Calculations on ordered Ta0.5Nb0.5Pt4 (P4/m, no. 83) with HSE06 hybrid DFT yield a density of states within about 0.4 eV of the Fermi energy of 0.723 states/eV per atom, an isotropic shear modulus μ (Hill approximation) of 92.37 GPa, a modulus of elasticity (Hill average) of 249.2 GPa, a highest zone-center phonon frequency of the computed cell of 187.8 cm⁻¹, an excess enthalpy over a mechanical mixture of I4/m TaPt4 and I4/m NbPt4 of -0.408 meV per atom and a VRH Poisson's ratio of 0.349.
With SOGGA, we obtain for TaScCa2O6 (P4/mmm, no. 123) a computed min. direct gap of 2.787 eV.
Calculations on Cs2Rb2K3NaS4 (Fmm2) with HSEsol yield a computed VBM–CBM gap of 3.09 eV.
With HSE12, we obtain for MnCo (Pm-3m, no. 221) a computed VBM–CBM gap of 0.00 eV.
Calculations on NaBC (P-6m2) with DFT-LDA yield a ΔEf of -0.06 eV atom⁻¹.
Calculations on LuSr2SbO6 (C2/m, no. 12) with r2SCAN meta-GGA yield a volume per atom of 13.8 Å³ per atom.
Calculations on CoAsS4 (C2/m, no. 12) with RPA@r²SCAN yield a ΔEf of -0.36 eV atom⁻¹.
With r2SCAN meta-GGA, we obtain for Sn4CuPd2 (R-3m, no. 166) (+1.6% equibiaxial strain in (10-10), other strain components zero) a density of states within about 0.2 eV of the Fermi energy of 0.368 states/eV per atom, an elastic strain energy of 6.525 meV per atom and an average in-plane stress (σxx + σyy)/2 (tensile > 0) of 3.011 GPa.
With PET-OMAD-S (machine-learned potential), we obtain for AlInTe3 (R3c, no. 161) a bulk modulus K of 51 GPa.
With r²SCAN+D3(BJ), we obtain for ZnNaRbO2 (I4mm, no. 107) a computed min. direct gap of 2.134 eV.
Calculations on MgBaAsBr (P4/nmm, no. 129) (+2% equibiaxial strain in (110), other strain components zero) with r2SCAN meta-GGA yield a min. optical phonon freq. at Γ (imag. as negative) of 31.21 cm⁻¹, a direction-averaged optical dielectric constant of 6.194 and a n∞ (orientational average) of 2.489.
Measurements on Mg0.5Zn0.5O (alloy, P63mc) find a band gap of 4.5 eV (film). Calculations on ordered Mg0.5Zn0.5O (R3m, no. 160) ((10-10) biaxial strain, ε = +1.2%) with evGW0@r²SCAN yield a computed VBM–CBM gap of 3.95 eV.